Simulation summary

[DFT (r2SCAN)] Rb3Ho(AsO4)2 (space group P-3m1): V/N = 17.2 Å³ per atom
[DFT (r2SCAN)] Sr2AgSn3 (space group Pmm2): V/N = 31.1 Å³ per atom
[DFT (r2SCAN)] Ti10FeSb5 (space group I422): V/N = 17.9 Å³ per atom
[r2SCAN+U+rVV10] W2O2Te3Se4Cl8 (space group Cc): V/N = 25.7 Å³ per atom; vs experiment: volume 25.97 Å³/atom (diffraction)
[r2SCAN+rVV10] KTl2TbBr6 (space group R3): V/N = 36.5 Å³ per atom
[DFT (r2SCAN)] K3PO3Se (space group P2_1/m): V/N = 20.6 Å³ per atom
[DFT (r2SCAN)] YSc2HfRh4 (space group R-3m): V/N = 17.6 Å³ per atom
[DFT (r2SCAN)] CaSiO3 (space group C2/m): V/N = 12.1 Å³ per atom; vs experiment: CaSiO3 (P-1): volume 13.26 Å³/atom (diffraction)
[DFT (r2SCAN)] TaRh2Ir8 (space group C2/m): V/N = 14.4 Å³ per atom
[DFT (r2SCAN)] LaYNi4 (space group F-43m): V/N = 15.7 Å³ per atom
[DFT (r2SCAN)] LaRu2SiC (space group Cmcm): V/N = 16.1 Å³ per atom
[r2SCAN+rVV10] Rb4I3Cl (space group Cmmm): V/N = 45.2 Å³ per atom
[DFT (r2SCAN)] LaCu5Si3 (space group Cmcm): V/N = 15.2 Å³ per atom
[DFT (r2SCAN)] TiRuAs (space group P-62m): V/N = 14.9 Å³ per atom
[DFT (r2SCAN)] MnNi2PtN (space group P4/mmm): V/N = 11.3 Å³ per atom
[DFT (r2SCAN)] Fe2Ni9Ga (space group P4/mmm): V/N = 10.9 Å³ per atom
[DFT (r2SCAN)] Sc3MgCo8 (space group R3m): V/N = 13.6 Å³ per atom
[r2SCAN+U] Ba2PaWO6 (space group Fm-3m): V/N = 15.7 Å³ per atom
[DFT (r2SCAN)] MgHfWO6 (space group P4_2nm): V/N = 11.5 Å³ per atom
[r2SCAN+rVV10] FrNa2P (space group Pmmn): V/N = 31.9 Å³ per atom
[DFT (r2SCAN)] VZn5 (space group Cmmm): V/N = 14.0 Å³ per atom
[DFT (r2SCAN)] CaCo3Si7 (space group R-3c): V/N = 13.2 Å³ per atom
[r2SCAN+rVV10] Cs4AgAuP2 (space group C2/m): V/N = 33.6 Å³ per atom
[DFT (r2SCAN)] Ag2MnPuO6 (space group R-3): V/N = 11.8 Å³ per atom
[DFT (r2SCAN)] ordered Ba0.5Sr0.5Ga2 (space group P6/mmm): V/N = 27.2 Å³ per atom
[DFT (r2SCAN)] Zn3TeO6 (space group P2_1/c): V/N = 10.5 Å³ per atom; vs experiment: Zn3TeO6 (C2/c): volume 11.32 Å³/atom (293 K, diffraction)
[r2SCAN+U] ZnV2O4 (space group Cm): V/N = 10.7 Å³ per atom; vs experiment: ZnV2O4 (Fd-3m): volume 10.62 Å³/atom (diffraction)
[r2SCAN+rVV10] Ca3AgP (space group Pnma): V/N = 27.4 Å³ per atom
[DFT (r2SCAN)] AuTi4S8 (space group F-43m): V/N = 19.8 Å³ per atom
[r2SCAN+U] Li2FeOsO6 (space group R3): V/N = 9.7 Å³ per atom
[DFT (r2SCAN)] CaLaSn (space group P4/nmm): V/N = 33.3 Å³ per atom
[DFT (r2SCAN)] Sr2PtO4 (space group I4_1/acd): V/N = 14.0 Å³ per atom